DFT results

Mg2CdZnO4 (P3m1), +2% biaxial strain in the (11-20) plane | HSE06@PBE | calculated smallest valence-to-conduction band gap at the same k-point 2.322 eV
WO3 (P4/nmm), +4.5% shear strain between [001] and [110] | GLLB-SC (remark: doubtful) | direction-averaged hole mass m_h (harmonic mean) 1.677 m₀
bismuth antimonide Bi7Sb (R3m), -2% [0001] uniaxial strain | PBE | mean transverse strain ε_trans 0.430 %
Hg2Cd2S3Se (P3m1), -1.5% biaxial strain in (11-20), no Poisson relaxation | LDA (remark: doubtful: the gap is so narrow that the bands may be crossed or inverted) | calculated bandgap 0.02 eV
MgZnSSe (Pmm2), +2% [001] uniaxial strain | PBE | V/N 23.5 Å3/atom
ordered Si0.5Ge0.5 (P6_3mc) | PET-OMat-S (machine-learned potential) (remark: without LO-TO splitting) | top zone-centre optical mode 471 cm⁻¹; vs measured: Si0.5Ge0.5 (diamond-type random alloy, Fd-3m): highest zone-centre phonon 490 cm⁻¹ (film, 300 K, Raman scattering)
Ti (Im-3m) | PBE | V/N 17.3 Å3/atom; vs measured: volume 17.68 Å³/atom (298 K, diffraction)
ordered In0.5Al0.5N (P3m1) | HSEsol | calculated bandgap 2.05 eV; vs measured: In0.5Al0.5N (alloy, wurtzite, P63mc): optical gap 2.56 eV (film, sputtered on sapphire, degenerate n-type 10^20-10^21 cm-3, Burstein-Moss shifted)
NiSbSe4 (P2/m), +2.25% biaxial strain in the (001) plane | PBEsol | density of states within about 0.2 eV of the Fermi energy 0.473 states/eV per atom | E(ε) − E(0) 5.048 meV/atom | mean in-plane stress σ_∥ (positive = tensile) 1.767 GPa
silver copper zirconium sulfide AgCuZrS3 (Cmcm) | LDA | electron effective mass 0.34 m₀
intermetallic MnRuPtGa (F-43m) | PBE | net magnetization 1.01 Bohr magnetons per atom
ordered Ge0.5Si2.5N4 (Pm), (010) in-plane biaxial strain of +1.6% | LDA (remark: doubtful) | direction-averaged hole mass m_h (harmonic mean) 1.278 m₀
indium gallium aluminum phosphide InGaAlP3 (P3m1), lattice parameters set to InGaAlAs3 values | LDA | calculated smallest valence-to-conduction band gap at the same k-point 0.440 eV
lithium palladium iron oxide LiPd2FeO4 (C2/m) | PBEsol | net magnetization 0.28 Bohr magnetons per atom
CuZr (Pm-3m), +3% biaxial strain in the (111) plane | EAM (force field) (remark: without LO-TO splitting) | top zone-centre optical mode 197 cm⁻¹
Si2GeN4 (P21/m), +2% uniaxial strain along [010] | PBEsol | electron effective mass 0.42 m₀